First-principles data

CuNd₂BaO₅ (space group P4/mbm) by DFT-HSE06 (remark: 4f levels left out) → calculated minimum direct band gap 3.88 eV
kagome-staircase V₂Ni₃O₈ by r2SCAN+U → calculated minimum direct band gap 2.93 eV; vs expt.: band gap 2.29 eV (Kagome staircase, single crystal, 300 K, optical absorption)